DFT results

We ran r2SCAN on orthorhombic SnAl$_2$GeP$_4$ (Fmm2, orthorhombic) and found that its cell volume per atom is 21.3 Å³ per atom.
We ran HSE06 on FeRuCo16 (C2/m) and found that its theoretical band gap is 0.00 eV.
In the lab, unstrained MnCo2Si (L21, Fm-3m) shows an ordered moment of 3.6 μB (for Mn). We ran MS-PBEl on Heusler MnCo$_2$Si ((111) biaxial strain, ε = +1%) and found that its density of states N(E) averaged over approximately E$_F$ ± 0.2 eV is 0.312 states/eV per atom, its Fermi velocity averaged over the Fermi surface is 4.993 10⁵ m/s, its near-E$_F$ spin polarization is 99.99 % and its maximum spin magnetic moment on a single atom is 3.060 μB.
When tetragonal MgPd$_4$Au$_4$ (I4/mmm, tetragonal) is calculated with vdW-DF2, the theoretical band gap is 0.00 eV.
We ran r2SCAN+D3(BJ) on C20H46N2O2Zn2 (P-1) (remark: doubtful: the cell isn't fully relaxed) and found that its theoretical band gap is 4.28 eV.
Experiment gives SrHfO3 (orthorhombic perovskite, Pnma) a density of 7.6 g/cm³. When tetragonal SrHfO3 (I4/mcm) is calculated with PBEsol, the D$_{calc}$ is 7.763 g/cm³, the ⟨d$_{NN}$⟩ is 2.170 angstrom, the unit-cell parameter a is 5.708 angstrom, the c is 8.250 angstrom and the average distance from the Hf site to its 6 nearest neighbors is 2.065 angstrom.
When orthorhombic K$_2$Ag$_2$TiSe$_4$ (C222, orthorhombic) is calculated with SevenNet-l3i5+D3(BJ) (machine-learned potential), the formation enthalpy is -0.90 eV atom⁻¹.
We ran r2SCAN on orthorhombic NiCuAl (Imma, orthorhombic) (P = 4.5 GPa) and found that its unit-cell parameter a is 4.556 angstrom, its length of lattice vector b is 4.786 angstrom, its c is 6.579 angstrom, its D$_{calc}$ is 6.908 g/cm³ and its ⟨d$_{NN}$⟩ is 2.439 angstrom.
When 2H-SrNiO$_3$ is calculated with GW (G0W0 from HSE06), the theoretical E$_g$^dir is 3.997 eV and the 50th-percentile optical transition energy is 6.335 eV.
When tetragonal AlCoNi$_2$C (P4/mmm, tetragonal) is calculated with PET-OMat-S (machine-learned potential), the formation enthalpy is -0.21 eV atom⁻¹.
We ran G0W0+BSE on rhombohedral Al$_2$PbZrO$_6$ (R3, rhombohedral) and found that its 50th-percentile optical transition energy is 8.246 eV.
In experiments on FePt (CuAuI type, P4/mmm), the ordered moment is 2.8 μB (for Fe, 300 K, atomically ordered). We ran HSE06 on orthorhombic FePt (Pmma, orthorhombic) and found that its density of states N(E) averaged over approximately E$_F$ ± 0.4 eV is 0.432 states/eV per atom and its maximum spin magnetic moment on a single atom is 3.603 μB.
We ran PBEsol on trigonal LaHfBiO$_6$ (P312, trigonal) and found that its lowest optical phonon frequency at Γ (imaginary shown as negative) is 73.04 cm-1, its one-third of the trace of the high-frequency dielectric tensor is 4.893, its polarization-averaged long-wavelength refractive index is 2.212 and its optical anisotropy Δn (n$_e$ − n$_o$) is -0.275.
In the lab, unstrained BiFeO3 (R3c) shows a volume of 12.46 Å³/atom (298 K, diffraction). When tetragonal BiFeO$_3$ ([100] axis strained uniaxially by +3%) is calculated with r2SCAN+rVV10, the cell volume per atom is 13.0 Å³ per atom.
We ran PET-OMat-S (machine-learned potential) on rhombohedral In$_2$Ga$_3$Al$_2$N$_7$ (R3m, rhombohedral) and found that its lowest optical phonon frequency at Γ (imaginary shown as negative) is 53.51 cm-1.
We ran HSE06+D3 on monoclinic C$_2$H$_6$Zn (P2$_1$/c, monoclinic) and found that its D$_{calc}$ is 1.764 g/cm³, its ⟨d$_{NN}$⟩ is 1.187 angstrom, its unit-cell parameter a is 7.268 angstrom, its length of lattice vector b is 7.168 angstrom, its c is 8.053 angstrom and its lattice angle β of the conventional cell is 121.0 deg.
We ran HISS on tetragonal ordered Mg$_{0.5}$Cd$_{0.5}$Te (P4/mmm, tetragonal) and found that its Θ$_D$ (elastic) is 244.9 K.
As measured, unstrained KAgC2N2 (P-31c) has a volume of 23.02 Å³/atom (diffraction). When rhombohedral KAgC$_2$N$_2$ (R$\bar{3}$m, rhombohedral) ([1$\bar{1}$00] axis strained uniaxially by -2%) is calculated with PET-OMAD-S (machine-learned potential), the cell volume per atom is 23.3 Å³ per atom.
We ran PBEsol on La4In5S13 (Pbam) and found that its density of states N(E) averaged over approximately E$_F$ ± 0.4 eV is 0.164 states/eV per atom, its G$_{Hill}$ is 24.49 GPa, its Young's modulus (Voigt–Reuss–Hill average) is 65.94 GPa, its Poisson's ratio (Voigt–Reuss–Hill average) is 0.346, its longitudinal acoustic velocity (polycrystalline average) is 4.534 km s⁻¹ and its isotropic aggregate V$_S$ is 2.198 km s⁻¹.
We ran HSE06 on orthorhombic TaVGe (Imma, orthorhombic) and found that its formation enthalpy is -0.37 eV atom⁻¹.
Experimentally, CsNiF3 (phase not stated) has a saturation moment per atom of 0.12 μB (4.2 K, not the form ordering near 2.7 K). When cubic CsNiF$_3$ (Pm$\bar{3}$m, cubic) is calculated with HSE06 (remark: not the ground state), the net magnetization is 0.40 μB/atom.
We ran r2SCAN on a 2D form of NbSnSe$_4$ (ε$_{biax}$ = +2% in plane) and found that its electron work function is 5.63 eV.
When GeTiO3 (Pm-3m) is calculated with TM, the average electron effective mass is 0.28 m_e.
When monoclinic Sn$_7$Ga$_2$O$_6$ (C2/m, monoclinic) is calculated with r2SCAN, the formation enthalpy is -0.82 eV atom⁻¹.